compound & symmetry & measured & theory & volume [Å³ per atom] \\
\hline
MoCoTeO$_{6}$ & P2$_{1}$2$_{1}$2 & volume 12.94 Å³/atom (150 K, diffraction) & r2SCAN+rVV10 & 12.8 \\
Np$_{4}$K$_{3}$O$_{12}$ & P4mm & - & r2SCAN & 16.0 \\